According to HISS, Mo in an interstitial position in gallium(III) nitride (GaN) (net spin moment: 2 μB for charge +4, 3 μB for charge +3, metastable defect configuration for charge +4) (remark: an unsure charge correction; such values missed their lab check) has a 0 K emission peak width (FWHM) for capture of a CBM electron by the +4 charge state of 0.49 eV. According to r²SCAN, S_Si at the (112)[1-10] symmetric tilt grain boundary in C11b MoSi2 (solute at the Si site with the most free volume, 1 atom per 0.82 nm²) (remark: not checked against measurements) has a solute binding energy relative to a substitutional site in bulk MoSi2, negative if bound of -0.50 eV. According to r²SCAN-D4//ωB97X-D3(BJ), the gas-phase dissociative ionization e⁻ + (SiF3)2O → SiF3O + SiF3⁺ + 2 e⁻ (parent molecule: hexafluorodisiloxane) (remark: not checked against measurements) has a thermochemical threshold Eth(0 K) of 15.41 eV. At the r²SCAN-D4//ωB97X-D3(BJ) level, the reaction GeH3(SiH3)(g) + e⁻ → GeH3⁻(g) + SiH3(g) (remark: not checked against measurements) shows a thermochemical threshold Eth(0 K) of 1.35 eV. According to LAK with a full core hole on r²SCAN geometries, an O atom (of a hydroxyl; neighbours Ga at 1.85 Å (which has 4 O), In at 2.21 Å (5 O); H at 0.967 Å; 0.97 Å from the defect) at interstitial H (charge +1; as a hydroxyl; nearest metals Ga at 2.5 Å, In at 2.7 Å, Zn at 3.0 Å, In at 3.2 Å and Ga at 3.6 Å) in amorphous InGaZnO4 generated with a cooling rate of 270 K/ps (smeared by 1 eV, energy axis anchored to the peak position measured for ZnO) (remark: such values missed their lab check; a learned potential made the glass) has an oxygen K-edge XAS onset (0.25 Mb cross-section threshold) of 533.69 eV, an intensity-weighted mean energy of the O K-edge absorption (528–548 eV) of 539.25 eV, a location of the 1st of 2 maxima in the O K-edge absorption cross-section of 536.4 eV and an O K-edge absorption peak energy (2nd of 2 peaks) of 538.2 eV. At the r²SCAN ΔSCF on r²SCAN+rVV10 geometries level, a C atom (in C4H10AlO4; bonded to H, O and 2 C) of the adsorbed product of the step O-AlMe(OiPr)* + O3 → O-Al(OiPr)(OOOMe)* (earlier: AlMe2(OiPr) monomer binds at O-H and loses Me as CH4) on α-cristobalite SiO2(101) with 4.9 single silanols per nm² (coverage 0.61 per nm²) (remark: its lab check passed, but had no case like this; the product may have lower forms) shows a BE(C 1s) relative to E_vac of the surface prior to adsorption (single-line experimental calibration) of 291.95 eV. According to PBEsol on rescaled r²SCAN geometries, a free-standing 0.72 nm thick (110) film of Al3Sc (Pm-3m) (5 atomic layers, both faces Al-terminated, with 4.2 Cl atoms/nm² adsorbed in an ordered layer on the top face) (remark: not checked against measurements) has a surface binding energy per adsorbed Cl atom with respect to ½ Cl2 (negative if favourable, not ZPE-corrected) of -2.70 eV. At the optB88-vdW//PBE0-D3(BJ) level, the gas-phase reaction Al(iPr-amd)(C2H5)2 → Al(iPr-amd) + CH3CH2CH2CH3 (iPr-amd: N,N'-diisopropylacetamidinate) (remark: not checked against measurements) shows a reaction enthalpy at 298 K of 152.8 kJ/mol. According to r²SCAN-D4//ωB97X-D3(BJ), F⁻ formation from gaseous SF5Cl by electron-induced ion-pair dissociation, leaving SF4Cl⁺ (remark: not checked against measurements) has a thermochemical threshold Eth(0 K) of 9.98 eV. According to rev-vdW-DF2, interstitial O at the coincidence interface of tetragonal MoSi2(110) with two sheets of graphene (1 solute per 0.71 nm², 4:13 surface-cell coincidence, twist 13.9°, graphene strain 2.1% and 1.8%) (remark: not checked against measurements; an idealized interface, with no sites tried inside the graphene) has a minimum segregation energy over all sites, referenced to an interstitial site in bulk MoSi2 (negative = attractive) of -3.95 eV. At the PBE0-D3(BJ) level, the gas-phase reaction Ni(dmap)2 → NiH(dmap) + CH3N(CH3)CH2C(CH3)O (dmap: 1-dimethylamino-2-propoxide) (remark: not checked against measurements; a ground state's spin is unsure) shows a reaction enthalpy at 298 K of 220.1 kJ/mol and a ΔrS at 298 K, 1 bar of 254 J/(mol K). At the binary-encounter-Bethe (BEB) theory on Hartree-Fock orbitals with an ωB97M-V threshold level, gaseous SbH2I (name: dihydridoiodoantimony) (remark: not checked against measurements) shows a Maxwellian electron-impact ionization rate coefficient at Te = 2 eV of 6.3e-16 m³/s, a Maxwellian electron-impact ionization rate coefficient at Te = 3 eV of 4.4e-15 m³/s, a Maxwellian electron-impact ionization rate coefficient at Te = 5 eV of 2.4e-14 m³/s and a Maxwellian electron-impact ionization rate coefficient at Te = 10 eV of 1e-13 m³/s. According to optB86b-vdW, multilayer MoSe2 with 4 layers arranged as AbA–BcB–CaC–AcA (stacking notation starts at the bottom, capitals mark anions) (remark: not checked against measurements) has an avg. ESP at layer 2 atoms minus avg. ESP at layer 1 atoms (bottom-up numbering) of -42.2 mV, an avg. ESP at layer 3 atoms minus avg. ESP at layer 2 atoms (bottom-up numbering) of -51.7 mV and an avg. ESP at layer 4 atoms minus avg. ESP at layer 3 atoms (bottom-up numbering) of -10.6 mV. At the r²SCAN ΔSCF level, a Ga atom (with a share of the trapped electrons; neighbours O at 1.92, 1.95 and 2.20 Å; nearest metal Ga at 2.81 Å; 1.52 Å from the defect) at an O vacancy holding one H (charge -1; as H on metal; the missing O was bonded to 1 In and 3 Ga; nearest metals Ga at 1.5 Å, Ga at 2.1 Å, Ga at 2.1 Å, In at 2.3 Å and In at 3.5 Å) in amorphous In-Ga oxide (In:Ga = 1:5) (remark: not checked against measurements; a learned potential made the glass; metals trap two of the electrons, and in HSE06 such forms are almost never as stable as charge +1; without the cell's charged background, about 0.2 eV higher per unit of positive charge) shows a Ga 2p core-level shift (CLS) from the mean Ga binding energy in the pristine film of -0.45 eV. At the HSE06 ΔSCF on r²SCAN+rVV10 geometries level, a Y atom (bonded to 15 C) of gaseous tris(ethylcyclopentadienyl)yttrium (Y(EtCp)3) (molecule in isolation) (remark: its lab check passed, but lacked some of these elements; its calibration, in a metal, may not carry over; less sure for a transition metal in a compound) shows an Y 3d5/2 binding energy (referenced to the vacuum level, calibrated to one measured line) of 162.32 eV. According to r²SCAN, an In atom (bonded to 5 O; 2.89 Å from the defect) at interstitial H (charge +1; as a hydroxyl; nearest metals In at 2.6 Å, In at 2.8 Å, Ga at 2.8 Å, In at 2.9 Å and Ga at 3.1 Å) in a-InGaZnO (In:Ga:Zn = 2:1:1) (remark: such values missed their lab check, which had only other elements; a learned potential made the glass) has a C_Q(¹¹⁵In) of 62 MHz and a η (EFG) of 0.72. According to DD-r²SCAN, a Cu dopant on a Zr site in monoclinic zirconium oxide (P2_1/c, No. 14) (energetically preferred configuration in each charge state) (remark: not checked against measurements) has a minimum principal component of the elastic dipole tensor, charge state -3, Fermi level at the valence band maximum (positive for expansion) of 4.3 eV, an intermediate principal double-force moment of the defect (elastic dipole, positive = expansive), charge -3, Fermi level at the top of the valence band of 7.1 eV and a highest elastic dipole principal value for the defect with charge -3, Fermi level at the top of the valence band (expansion positive) of 18.2 eV. When NbCl4 (C2/m) is measured, the volume is 24.57 Å³/atom (diffraction). According to rev-vdW-DF2, niobium tetrachloride (NbCl4) (C2/m, No. 12) has a mean atomic volume of 24.7 Å³/atom. At the r²SCAN level, a substitutional nitrogen impurity (N_O) in an amorphous oxide of Ga and Zn in the atomic ratio 1:2 (where the host O had one 1.85 Å bond to Ga and three bonds to Zn of 1.97, 2.02 and 2.12 Å) (remark: a learned potential made the glass; not checked against measurements, and a related check on crystals missed; one site in one model) shows a transition level ε(-/+) measured from the VBM of 0.64 eV. At the RPBE//rev-vdW-DF2 level, Mo((CH3)3CN)2(N(CH3)2)2 adsorbed on Mo(321) (remark: the same calculation in rev-vdW-DF2 missed its lab check; some starts fell apart, so it may be short-lived) shows a binding energy to the surface (negative if bound) of -0.75 eV and a formation energy referenced to solid Mo and gas-phase CH4, NH3 and H2 of 12.24 eV. According to PBEsol + Boltzmann transport with a constant relaxation time, Hg2In2Sr (I4/mmm, No. 139) (r2SCAN lattice parameters and atomic positions) (remark: the same calculation in r2SCAN missed its lab check on Hall coefficients for a constant mean free path; a component's sign depends on the scattering that is assumed) has an initial slope dρ_H/dB of the ordinary Hall resistivity for B ∥ a at 295 K (negative if electron-like) of 2.77 ×10⁻¹⁰ m³/C, a low-field ordinary Hall coefficient RH at 295 K for B ∥ c of -0.166 ×10⁻¹⁰ m³/C and a direction-averaged initial slope dρ_H/dB of the ordinary Hall resistivity at 295 K (negative if electron-like) of 1.79 ×10⁻¹⁰ m³/C. At the RPBE on r²SCAN+rVV10 geometries level, a shorted capacitor of tetragonal (P42/nmc) ZrO2 (100) between Ti-ended TiN(111) electrodes (8 cation planes thick, clamped to the polar phase's lattice, pseudocubic indices, fourfold axis in the plane along the polar phase's long axis, rock-salt TiN strained to fit the film, abrupt single-domain model) (remark: the same calculation in HSE06 missed its lab check; a band edge is near the Fermi level in r2SCAN+rVV10, so carriers may spill into the film) shows a mean of the top- and bottom-electrode barrier heights for electrons of 0.20 eV and a hole Schottky barrier φp (top and bottom interface average) of 3.95 eV. At the transition-state theory on r²SCAN+rVV10 level, the etch step (*N)2(*NH)Si(NH2) + H2O(g) → (*N)2(*NH)Si(OH) + NH3(g) (H2O replacing NH2) on a-Si3N4 with 4.3 NH2/nm² and 4.3 NH/nm² (Si site with initial Si-N bond lengths of 1.71, 1.71, 1.81 and 1.85 Å, cleavage of the 1.71 Å bond, 1.16 nm² surface cell) (remark: this method missed its lab check on barriers; its edge-sharing tetrahedra may be unusually reactive; one patch of a glass that a learned potential made; one site of one small amorphous model; other bonds change too; the surface is metastable, as it has a lower form) shows a log₁₀[r(1 Torr, 25 °C)/s⁻¹] for reaction from the gas phase (r per free site) of -13.3, a log₁₀[r(1 Torr, 250 °C)/s⁻¹] for reaction from the gas phase (r per free site) of -6.9, a log₁₀[r(1 Torr, 600 °C)/s⁻¹] for reaction from the gas phase (r per free site) of -3.3, a log10 of the rate constant in s⁻¹ for passage from the adsorbed state through the TS at 25 °C of -10.2, a log10 of the rate constant in s⁻¹ for passage from the adsorbed state through the TS at 250 °C of -0.8 and a log10 of the rate constant in s⁻¹ for passage from the adsorbed state through the TS at 600 °C of 4.2. According to ωB97X-D3(BJ), gaseous Nb(NtBu)Cl3⁺ (doublet, cation of: (tert-butylimido)trichloroniobium) has a θ_max(Cl–Nb–N) of 107 deg.